Computed values

tetragonal Ca$_3$Mn$_2$Ge$_3$O$_{12}$ garnet, T = 300 K by r²SCAN+U -> κ$_{lat}$ (a axis) 3.3 W/(m K), κ$_L$ along b 3.3 W/(m K), phonon thermal conductivity parallel to c 2.6 W/(m K)
Zn3BeS4 (P-43m), at 600 K by r2SCAN -> κ$_{ph}$ 7.8 W/(m K), κ$_{lat}$ without phonon-isotope scattering 8.1 W/(m K), κ$_{lat}$ (grain size 100 nm) 4.3 W/(m K), lattice thermal diffusivity (D$_{lat}$) 3.6 mm²/s, isochoric volumetric heat capacity 2.19 MJ/(m³ K), anharmonic phonon line width in % of frequency (heat-capacity-weighted average) 2.1
InAlO$_3$ (No. 62), T = 300 K by r2SCAN -> κ$_{lat}$ (a axis) 7.0 W/(m K), κ$_L$ along b 6.6 W/(m K), phonon thermal conductivity parallel to c 7.2 W/(m K)
Bi2CeLi3 (P-3m1), at 300 K by r2SCAN -> κ$_{ph}$ 4.4 W/(m K), κ$_{lat}$ without phonon-isotope scattering 4.4 W/(m K), κ$_{lat}$ (grain size 100 nm) 2.9 W/(m K), lattice thermal diffusivity (D$_{lat}$) 2.8 mm²/s, isochoric volumetric heat capacity 1.58 MJ/(m³ K), anharmonic phonon line width in % of frequency (heat-capacity-weighted average) 2.1
GaSbO$_4$ (No. 14), T = 600 K by r2SCAN -> κ$_{ph}$ 9.1 W/(m K), κ$_{lat}$ without phonon-isotope scattering 9.1 W/(m K), κ$_{lat}$ (grain size 100 nm) 6.9 W/(m K), lattice thermal diffusivity (D$_{lat}$) 2.6 mm²/s, isochoric volumetric heat capacity 3.48 MJ/(m³ K), anharmonic phonon line width in % of frequency (heat-capacity-weighted average) 2.6
γ-MgAgSb, T = 300 K by r²SCAN+rVV10 -> κ$_{ph}$ 3.6 W/(m K), κ$_{lat}$ without phonon-isotope scattering 3.6 W/(m K), κ$_{lat}$ (grain size 100 nm) 2.4 W/(m K), lattice thermal diffusivity (D$_{lat}$) 2.1 mm²/s, isochoric volumetric heat capacity 1.75 MJ/(m³ K), anharmonic phonon line width in % of frequency (heat-capacity-weighted average) 3.0; vs observed: MgAgSb (I-4c2): thermal conductivity = 0.85 W/(m K) (300 K, less the electrons' part, fit to measured lattice thermal conductivity)
KLi$_6$TaO$_6$ (No. 166), T = 600 K by r2SCAN -> κ$_{lat}$ (a axis) 3.5 W/(m K), κ$_L$ along b 3.5 W/(m K), phonon thermal conductivity parallel to c 3.7 W/(m K)
mitrofanovite Pt$_3$Te$_4$, T = 600 K by r²SCAN+rVV10 (remark: metallic, and in good metals electrons carry most of the heat; by r2SCAN, their part is 39 W/(m K) at 300 K; the lattice part leaves out scattering by electrons, so may be too high) -> κ$_{ph}$ 4.8 W/(m K), κ$_{lat}$ without phonon-isotope scattering 4.8 W/(m K), κ$_{lat}$ (grain size 100 nm) 3.5 W/(m K), lattice thermal diffusivity (D$_{lat}$) 2.8 mm²/s, isochoric volumetric heat capacity 1.73 MJ/(m³ K), anharmonic phonon line width in % of frequency (heat-capacity-weighted average) 1.3
La$_2$Ti$_2$O$_5$Se$_2$ (No. 12), T = 300 K by r2SCAN -> κ$_{ph}$ 3.6 W/(m K), κ$_{lat}$ without phonon-isotope scattering 3.6 W/(m K), κ$_{lat}$ (grain size 100 nm) 2.7 W/(m K), lattice thermal diffusivity (D$_{lat}$) 1.7 mm²/s, isochoric volumetric heat capacity 2.03 MJ/(m³ K), anharmonic phonon line width in % of frequency (heat-capacity-weighted average) 4.2
EuGa$_2$Si$_2$O$_8$ (No. 147), T = 300 K by r2SCAN -> κ$_{ph}$ 2.7 W/(m K), κ$_{lat}$ without phonon-isotope scattering 2.7 W/(m K), κ$_{lat}$ (grain size 100 nm) 2.1 W/(m K), lattice thermal diffusivity (D$_{lat}$) 1.3 mm²/s, isochoric volumetric heat capacity 2.02 MJ/(m³ K), anharmonic phonon line width in % of frequency (heat-capacity-weighted average) 2.7
LiBaSb (No. 194), T = 600 K by r²SCAN+rVV10 -> κ$_{lat}$ (a axis) 1.6 W/(m K), κ$_L$ along b 1.6 W/(m K), phonon thermal conductivity parallel to c 1.5 W/(m K)
ScHBrCl (P63mc), at 600 K by r²SCAN+rVV10 -> κ$_{ph}$ 4.5 W/(m K), κ$_{lat}$ without phonon-isotope scattering 4.6 W/(m K), κ$_{lat}$ (grain size 100 nm) 3.7 W/(m K), lattice thermal diffusivity (D$_{lat}$) 2.2 mm²/s, isochoric volumetric heat capacity 2.02 MJ/(m³ K), anharmonic phonon line width in % of frequency (heat-capacity-weighted average) 3.3
Bi2NiAlO6 (R3), at 600 K by r²SCAN+U -> κ$_{ph}$ 2.2 W/(m K), κ$_{lat}$ without phonon-isotope scattering 2.2 W/(m K), κ$_{lat}$ (grain size 100 nm) 1.8 W/(m K), lattice thermal diffusivity (D$_{lat}$) 0.66 mm²/s, isochoric volumetric heat capacity 3.32 MJ/(m³ K), anharmonic phonon line width in % of frequency (heat-capacity-weighted average) 6.7
RbY(SeO$_3$)$_2$ (No. 62), T = 300 K by r2SCAN -> κ$_{lat}$ (a axis) 0.71 W/(m K), κ$_L$ along b 1.8 W/(m K), phonon thermal conductivity parallel to c 0.94 W/(m K)
Ba$_6$TeSe$_5$ (No. 12), T = 300 K by r²SCAN+rVV10 -> κ$_{ph}$ 4.7 W/(m K), κ$_{lat}$ without phonon-isotope scattering 4.8 W/(m K), κ$_{lat}$ (grain size 100 nm) 3.2 W/(m K), lattice thermal diffusivity (D$_{lat}$) 4.3 mm²/s, isochoric volumetric heat capacity 1.09 MJ/(m³ K), anharmonic phonon line width in % of frequency (heat-capacity-weighted average) 1.0
CuAlHfS$_4$ (No. 74), T = 300 K by r2SCAN -> κ$_{lat}$ (a axis) 3.9 W/(m K), κ$_L$ along b 4.4 W/(m K), phonon thermal conductivity parallel to c 3.2 W/(m K)